Calculated properties

The (0 0 1) face of NaH (sodium hydride) (Fm-3m, No. 225) (7.2 Å film) was studied in r2SCAN, where its slab thickness d between the centres of the outermost atoms equals 4.793 Å.
Within HSEsol, YTiO3 (R3c) is found to have a maximum atom-resolved spin moment of 0.714 Bohr magnetons and a ΔH_mix relative to Ti2O3 (R-3c) and Y2O3 (R-3c) of -23.60 meV/atom. Measurements on YTiO3 (Pnma) find an ordered moment of 0.753 μB (for Ti, 2 K, neutron powder diffraction).
Within HSE06, a neutral S vacancy (next to 6 Sc) in YSc3C2S2 (P3m1) (32-atom cell, from the pure elements) (remark: doubtful: it includes the strain energy of another functional's geometry) is found to have a defect formation enthalpy ΔHf of 4.62 eV.
Within PBEsol, the (1 1 0) face of PdIrTe3 (palladium iridium telluride) (Cmc2_1, No. 36) (8.0 Å film) is found to have a specific surface energy of 0.79 J/m2.
The neutral point defect Sc(i) in MgY3Sc3Se8 (magnesium yttrium scandium selenide) (R-3m, No. 166) (30-atom cell) was studied in HSEsol, where its DOS within ~0.4 eV of EF equals 0.369 states/eV per atom.
Within BEEF-vdW, the (1 0 1) face of PuTe2 (plutonium ditelluride) (P4/nmm, No. 129) (7.8 Å film) is found to have a net spin moment of 1.67 μB/atom.
Ga4Al3Sb7 (P1) was studied in r2SCAN, where its cell length a equals 6.153 Å, its unit cell dimension b equals 7.536 Å and its c-axis lattice parameter equals 9.728 Å.
Within PBEsol, the neutral point defect Sb(V) in VSbO5 (C2/c, No. 15) (28-atom cell, from the pure elements) is found to have a defect formation enthalpy ΔHf of 4.73 eV.
NbMoCo2Si2 (Pmn21) was studied in PBEsol, where its formation energy equals -0.69 eV atom⁻¹.
Within HSE06, FeAl6Ge2 (iron aluminum germanide) (P-62m, No. 189) is found to have a DOS within ~0.2 eV of EF of 0.230 states/eV per atom.
In6Al2PtO8 (Fm-3m) was studied in LDA, where its calculated band gap equals 1.12 eV.
Within r2SCAN, CsAgAu2Se2 (cesium silver gold selenide) (C2/m, No. 12) is found to have a cell length a of 10.17 Å, a unit cell dimension b of 6.500 Å and a c-axis lattice parameter of 5.886 Å.